First-principles data

hexagonal ordered PdIn0.5Al0.5 [P6_3/mmc] was studied in HISS (remark: doubtful: it includes the strain energy of another functional's geometry), where its ΔE relative to P4/mmm equals 72.79 meV per atom.
trigonal HgCd3STe3 [P3m1] (-1% [11-20] uniaxial strain) was studied in DFT-HSE06, where its computed min. direct gap equals 0.331 eV.
cubic CuAg [Pm-3m] was studied in DFT (LDA), where its atomic volume equals 14 Å³/atom.
rock-salt RbCl [Fm-3m] was studied in evGW0@r2SCAN, where its computed band gap E_g equals 8.3 eV. In the lab, RbCl (Fm-3m) shows a band gap of 8.5 eV.
Within rVV10, hexagonal ordered GaSe0.75S0.25 [P6_3mc] is found to have a bulk modulus of 32 GPa.
orthorhombic Cd2SiO4 [Fddd] was studied in DFT-PBEsol, where its atomic volume equals 12 Å³/atom.
orthorhombic LiGeNO [Pmmn] was studied in r2SCANh+SOC, where its computed band gap E_g equals 3.4 eV.
Within GW (G0W0 from r2SCAN), tetragonal Al4C2SSe [I-4] (+3.6% [100]/[001] shear strain) is found to have a computed min. direct gap of 2.373 eV.